Computed values

DFT (PBEsol) predicts that cubic Mn2Re2O7 [Fd-3m] has an E_form of -1.3 eV atom⁻¹. rVV10 predicts that hexagonal SnZnTe2 [P-6m2] (remark: without LO-TO splitting) has a highest optical phonon frequency at Γ of 205 cm^-1. DFT (PBE) gives orthorhombic BC2P [P2221] a ρ of 3.273 g/cm³, an average nearest-neighbor distance of 1.711 Å, a cell parameter a of 4.056 Å, a lattice parameter b of 4.079 Å, a c of 4.035 Å and a mean bond length between the P site and its 4 nearest neighbours of 1.850 Å. PBE0@PBE predicts that monoclinic SnSSe [C2/m] (uniaxial [010] strain of +1%) has a calculated minimum direct energy gap of 2.276 eV. PW91 gives cubic SiSn [Fm-3m] a V/N of 23 Å³/atom. DFT (PBEsol) gives monoclinic TiGe2O6 [C2] a V/N of 15 Å³/atom. SevenNet-0 (machine-learned potential) gives tetragonal Sr2ZrTiO6 [P4mm] an E_form of -3.2 eV atom⁻¹. rev-vdW-DF2 gives tetragonal Cd2Pd [I4/mmm] an electronic DOS in a window of about ±0.2 eV centered on the Fermi energy of 0.361 states/eV per atom and an average Fermi velocity of 9.650 10⁵ m/s. DFT (PBE) predicts that stannite-type CZTSe has a V/N of 24 Å³/atom. As measured, Cu2ZnSnSe4 (I-42m) has a volume of 22.93 Å³/atom (diffraction). DFT (PBEsol) gives monoclinic Y4Sc2InGaN8 [Cm] (under biaxial strain of -1.2% in the (001) plane) an electron effective mass of 0.29 m0. DFT-LDA predicts that MgIr6Ga6 [P6/mmm] (at 8 GPa) has an electronic DOS in a window of about ±0.4 eV centered on the Fermi energy of 0.599 states/eV per atom. DFT (PBEsol) gives cubic Li2TaNbO6 [Fm-3m] (at 7.5 GPa) (remark: doubtful) a harmonic mean of the directional hole effective masses of 1.585 m0.